Simulation summary

1. AlN: r2SCAN+D3 (remark: of the electrons alone, at long wavelengths) n 2.05, optical birefringence 0.0469; vs experiment: refractive index = 2.043 (extrapolated to infinite wavelength)
2. KTaO3 [No. 221]: r2SCAN+D4 speed of sound for longitudinal waves 7.48 km/s, transverse sound velocity vt 4.41 km/s, ΘD 619 K; vs experiment: Debye temperature = 594 K (cubic perovskite, from elastic constants, low-temperature limit)
3. Nd3Ga3Ge2O10S3 [No. 190]: SCAN unit-cell parameter a 10.049 angstrom, c lattice constant 7.343 angstrom; vs experiment: a = 10.016, c = 7.337 Å (hexagonal, single crystal)
4. reedmergnerite (NaSi3BO8): vdW-DF-cx calculated lowest direct bandgap 5.41 eV
5. rhombohedral Cs4PbBr6: PBE0 ω_max(Γ) with LO-TO splitting 124 cm⁻¹
6. YCd4O(BO3)3 [No. 8]: revTPSS unit-cell parameter a 7.947 angstrom, unit cell dimension b 15.732 angstrom, c lattice constant 3.501 angstrom, unit-cell angle β 99.97 deg
7. CrVO4-type InVO4: RPBE unit-cell parameter a 5.837 angstrom, unit cell dimension b 8.833 angstrom, c lattice constant 6.822 angstrom; vs experiment: a = 5.733, b = 8.501, c = 6.559 Å (powder XRD, on the paper's own axes)
8. 2H-SnS2 [No. 164]: rVV10, under hydrostatic pressure bulk modulus B 30 GPa; vs experiment: bulk modulus = 29 GPa (berndtite, single crystal, isothermal, linear P-V fit to 5 GPa, static compression)
9. cyanospinel K2Zn(CN)4: RPBE second-order elastic constant C33 21.3 GPa, second-order elastic constant C44 4.2 GPa, second-order elastic constant C66 4.2 GPa
10. cotunnite-type CaH2: rVV10 formation energy -0.66 eV/atom; vs experiment: formation enthalpy = -188.7 kJ/mol (orthorhombic, 298 K)
11. Tl2TeBr6 [P4/mnc], on the r2SCAN+rVV10 structure: HSE06 calculated energy band gap 2.63 eV; vs experiment: optical gap = 2.06 eV (optical)
12. spinel ZnCr2S4 [Fd-3m]: r2SCANh average volume per atom 17.9 Å^3/atom; vs experiment: volume = 17.78 Å³/atom (diffraction)
13. PrB6 [No. 221]: HSE06 formation energy -0.52 eV/atom
14. B2 HfCo: B3LYP unit-cell parameter a 3.222 angstrom; vs experiment: a = 3.164 Å (CsCl type)
15. BaPd(IO3)4 [No. 1]: BEEF-vdW unit-cell parameter a 6.040 angstrom, unit cell dimension b 7.608 angstrom, c lattice constant 8.356 angstrom, α 105.50 deg, unit-cell angle β 95.48 deg, lattice angle γ 112.45 deg
16. YNi2B2C [No. 139]: PBEsol speed of sound for longitudinal waves 6.98 km/s, transverse sound velocity vt 3.56 km/s, ΘD 536 K; vs experiment: Debye temperature = 501 K (single crystal, 77 K, from elastic constants, from ultrasonic single-crystal elastic constants)
17. 3R-ZrCl2: rev-vdW-DF2 formation energy -1.88 eV/atom; vs experiment: ZrCl2 (phase not stated): formation enthalpy = -502 kJ/mol (298.15 K)
18. Sr(NO3)2 [No. 205]: r²SCAN (remark: of the electrons alone, at long wavelengths) n 1.57, optical birefringence 0.000; vs experiment: refractive index = 1.59 (at 589 nm)
19. CrAs [Pnma]: AM05 second-order elastic constant C33 240 GPa, second-order elastic constant C44 78.4 GPa, second-order elastic constant C66 159 GPa
20. Zr5Ge3 [P63/mcm]: PET-OMATPES (a learned potential that was trained on r2SCAN), at its own relaxed structure and not DFT's formation energy -0.87 eV/atom
21. BaMnO3 [P63mc]: optB86b-vdW spin moment of manganese 2.17 μB; vs experiment: BaMnO3 (hexagonal, P63/mmc): ordered moment = 3 μB (for Mn, 1.8 K)
22. TeI4 [No. 141], structure relaxed with r2SCAN+rVV10: B3LYP (remark: it relaxed far from the starting structure) calculated lowest direct bandgap 2.64 eV
23. K2CuGa3Se6 [No. 15], structure relaxed with r2SCAN+rVV10: DD-RSH-CAM with spin-orbit coupling calculated lowest direct bandgap 3.14 eV
24. orthorhombic YFeO3: vdW-DF-cx average volume per atom 11.1 Å^3/atom; vs experiment: volume = 11.19 Å³/atom (diffraction)